{"formula": "rhombohedral chromium trichloride", "xc": "rev-vdW-DF2", "magnetization M [Bohr magnetons per atom]": 0.8, "observed": "saturation moment per atom 0.72 μB (in a saturating field, magnetometry)"}
{"formula": "Nb5VNi2", "sg": "No. 115", "xc": "HSE06", "density of states within about 0.4 eV of the Fermi energy [states/eV per atom]": 0.841, "energy of mixing ΔE_mix (reference states: V3Ni and Nb3Ni, both in space group Pm-3n) [meV/atom]": 30.20}
{"formula": "Pt3PdS8", "sg": "R-3m", "xc": "PET-MAD-S 1.6+D3(BJ) (machine-learned potential)", "elastic stiffness coefficient c44 [GPa]": 13.42, "Poisson's ratio (Voigt–Reuss–Hill average)": 0.300}
{"formula": "Hf2Ni2Zn3", "sg": "C2/m", "xc": "TASK", "density of states within about 0.2 eV of the Fermi energy [states/eV per atom]": 0.450}
{"formula": "CoRuNiGa3", "sg": "No. 139", "xc": "TM", "theoretical band gap E_g [eV]": 0.0}
{"formula": "ZrTiB", "sg": "Cm", "xc": "r²SCAN", "formation energy per atom [eV/atom]": -0.5}
{"formula": "NaH3N2C2O3", "sg": "No. 11", "case": "arsenic atom occupying an oxygen lattice site (As_O) (site 1 of 3), substituted fraction x = 1/12", "xc": "SevenNet-l3i5+D3(BJ) (machine-learned potential)", "substitution energy E_sub [eV]": 3.2}
{"formula": "scheelite-type thulium vanadate", "xc": "N12", "largest on-site spin moment [μB]": 1.740}
{"formula": "NaLiBa2H6", "sg": "P4/mmm", "xc": "HSE06", "theoretical largest energy gap near the Fermi level [eV]": 3.135, "theoretical gap between the highest occupied and lowest unoccupied levels [eV]": 3.135}
{"formula": "CdZn2Se3", "sg": "No. 11", "case": "ultrathin sheet, 2-layer slab", "xc": "r²SCAN+D3(BJ)", "energy of cleavage [J/m^2]": 0.4}
{"formula": "LiLaGe2", "sg": "No. 62", "case": "arsenic atom occupying a germanium lattice site (As_Ge) (4-fold site), substituted fraction x = 1/16", "xc": "HSE06", "density of states within about 0.4 eV of the Fermi energy [states/eV per atom]": 0.222}
{"formula": "silver tetrathiophosphate (Ag3PS4)", "sg": "No. 31", "xc": "PBEsol+D3(BJ)", "theoretical largest energy gap near the Fermi level [eV]": 0.977, "theoretical gap between the highest occupied and lowest unoccupied levels [eV]": 0.977, "observed": "optical gap 2.43 eV (at room temperature, by diffuse reflectance)"}
{"formula": "In5GaAl2As8", "sg": "No. 6", "case": "neutral aluminum vacancy (V_Al) (site 1 of 2), relative to the pure elements, supercell of 32 atoms", "xc": "HSE06", "remark": "doubtful", "E_f [eV]": 4.5}
{"formula": "HfTi3C2", "sg": "No. 164", "case": "manganese atom occupying a hafnium lattice site (Mn_Hf), dopant: Mn, 16.7%", "xc": "PBEsol", "density of states within about 0.4 eV of the Fermi energy [states/eV per atom]": 0.840, "spin polarization around the Fermi energy [%]": -0.69, "net spin magnetization integrated over the cell [μB]": 2.402, "largest on-site spin moment [μB]": 1.610}
{"formula": "Cd4Zn4S3Se5", "sg": "No. 156", "case": "silver atom occupying a cadmium lattice site (Ag_Cd) (site 2 of 4), dopant: Ag, 8.33%", "xc": "r²SCAN", "cell length a [Å]": 4.065, "unit-cell parameter c [Å]": 27.18, "average nearest-neighbor distance at the 4-coordinate dopant site [Å]": 2.556, "relative change in volume per atom [%]": -0.568}
{"formula": "CaHfGeO5", "sg": "No. 15", "case": "nitrogen atom occupying an oxygen lattice site (N_O) (site 1 of 3), substituted fraction x = 1/20", "xc": "SevenNet-0 (machine-learned potential)", "substitution energy E_sub [eV]": 5.4}
{"formula": "Ni5GeAs2", "case": "slab cut parallel to the (001) plane, thickness ≈ 11 Å, indices referred to the ordered cell", "xc": "PBEsol", "cell length a [Å]": 3.581, "b-axis lattice constant [Å]": 4.962, "⟨d_NN⟩ [Å]": 2.363, "height difference Δz between the highest and lowest atoms [Å]": 10.21}
{"formula": "Ga4BP4Sb(11-20)", "sg": "No. 160", "case": "3.8 Å slab", "xc": "LDA", "ionization potential [eV]": 5.5}
{"formula": "ZrNiSi2(001)", "sg": "No. 63", "case": "5.7 Å slab", "xc": "r²SCAN", "γ_surf [J/m^2]": 1.7}
{"formula": "Ni3MoAl2B4", "sg": "No. 8", "xc": "r²SCAN", "atomic volume [A^3/atom]": 10}
{"formula": "Co4PtNi(11-20)", "sg": "No. 191", "case": "4.0 Å slab", "xc": "EAM (force field)", "γ_surf [J/m^2]": 2.1}
{"formula": "Ca2Mg5Y", "sg": "No. 139", "case": "neutral native calcium interstitial (Ca_i), relative to the pure elements, supercell of 32 atoms", "xc": "r²SCAN", "E_f [eV]": 1.5}
{"formula": "Sn2Ge6Se7Te", "sg": "Pm", "case": "neutral Ge vacancy (site 3 of 6), 32-atom cell", "xc": "r²SCAN+rVV10", "remark": "doubtful: the cells may differ in a second way, such as a distortion that only some of them made, so their differences needn't come from the stated change", "mean outward relaxation of the nearest neighbours around the defect [Å]": 0.565, "max. displacement of host atoms [Å]": 1.750}
{"formula": "Cd2HgSSe2(010)", "sg": "No. 36", "case": "11.0 Å slab", "xc": "r²SCAN", "E_vac − E_CBM [eV]": 4.6}